RbCu2VS4 in Ama2, no. 40; r²SCAN+D4; volume: 22 Å³/atom [observed: volume 22.71 Å³/atom (293 K, diffraction)]
half-Heusler zirconium nickel stannide; HSE06+D3; isotropic shear modulus: 91.8 GPa; isotropic Young's modulus: 228 GPa; isotropic Poisson's ratio: 0.243; elastic constant C11: 290 GPa; elastic constant C12: 77.3 GPa; elastic constant C13: 77.3 GPa [observed: shear modulus 85 GPa (half-Heusler, isotropic polycrystal, printed as c44, RUS), Young's modulus 187.7 GPa (half-Heusler, polycrystal, RUS), Poisson's ratio 0.262 (half-Heusler, polycrystal, PECS sintered)]
Heusler Rh2MnSn; r²SCAN+rVV10; cohesive energy: 5.26 eV per atom
copper cobalt tin sulphide (Cu2CoSnS4) in I-42m, no. 121; r²SCAN+rVV10 (remark: the highest polar mode's); TO phonon at Γ: 350 cm⁻¹
KCu3S2 in C2/m, no. 12; PBE+D3; formation energy: -0.5 eV/atom
praseodymium scandium oxide (PrScO3) in Pnma, no. 62; DFT (LDA); electronic permittivity: 5.00
hcp elemental terbium in P63/mmc, no. 194; AM05; volume: 31 Å³/atom [observed: volume 32.13 Å³/atom (diffraction)]
α-elemental thallium; BLYP; lattice constant a: 3.812 Å; lattice constant c: 5.667 Å [observed: a = 3.46, c = 5.52 Å (hcp, 298 K)]